ilmenite NaSbO3 in R-3 / r2SCAN+rVV10 / formation enthalpy: -1.8 eV/atom
Pb3O3H2I2 in C2/m / r2SCAN / formation enthalpy: -1.1 eV/atom
Lu2BaGe2O8 in R-3 / r2SCAN / formation enthalpy: -2.8 eV/atom
GaCu2TlTe4 in I-4 / r2SCAN / formation enthalpy: -0.3 eV/atom
AuTbAs2 in Cmce / r2SCAN / formation enthalpy: -0.9 eV/atom
V3La2O9 in P4/mmm / r2SCAN / formation enthalpy: -3.1 eV/atom
Fe2NI in Pna21 / r2SCAN+rVV10 / formation enthalpy: 0.0 eV/atom
Ti2USrO6 in C2 / r2SCAN / formation enthalpy: -3.3 eV/atom
K2SiS3 in C2/m / r2SCAN+rVV10 / formation enthalpy: -1.3 eV/atom
Cs2ZnSnTe4 in I-42m / r2SCAN / formation enthalpy: -0.8 eV/atom
SrBaH3Cl in P3m1 / r2SCAN+rVV10 / formation enthalpy: -1.3 eV/atom
Ag2Te in P212121 / PBE / formation enthalpy: -0.1 eV/atom [measured: Ag2Te (monoclinic, P21/c): formation enthalpy = -36 kJ/mol (298 K)]
TiMn2O4 in Imma / r2SCAN+U / formation enthalpy: -2.6 eV/atom [measured: TiMn2O4 (tetragonal, P4122): formation enthalpy = -1750 kJ/mol (298 K)]
Sr2B6O11 in P1 / PBE / formation enthalpy: -2.6 eV/atom
Ni2WVB2 in P21/m / PBE / formation enthalpy: -0.5 eV/atom
CrNiRbCl6 in R3 / r2SCAN+rVV10 / formation enthalpy: -1.5 eV/atom
Cr5Na4O10 in C2/m / r2SCAN / formation enthalpy: -2.3 eV/atom
rhombohedral LaFeO3 in R-3c / r2SCAN+rVV10 / formation enthalpy: -2.8 eV/atom [measured: LaFeO3 (Pnma): formation enthalpy = -1351 kJ/mol (compiled experimental thermochemistry)]
HoAu4 in Pmm2 / PBE / formation enthalpy: -0.6 eV/atom
PdTl2I5Cl in Pc / r2SCAN+rVV10 / formation enthalpy: -0.5 eV/atom
ZnNiC2N2 in P3m1 / r2SCAN / formation enthalpy: 0.3 eV/atom
NaCN in Imm2 / r2SCAN / formation enthalpy: -0.3 eV/atom [measured: NaCN (Fm-3m): formation enthalpy = -87.5 kJ/mol (298 K)]
FeScSbO6 in P312 / PBE / formation enthalpy: -1.9 eV/atom
Li5CuO3 in C2/m / r2SCAN / formation enthalpy: -1.7 eV/atom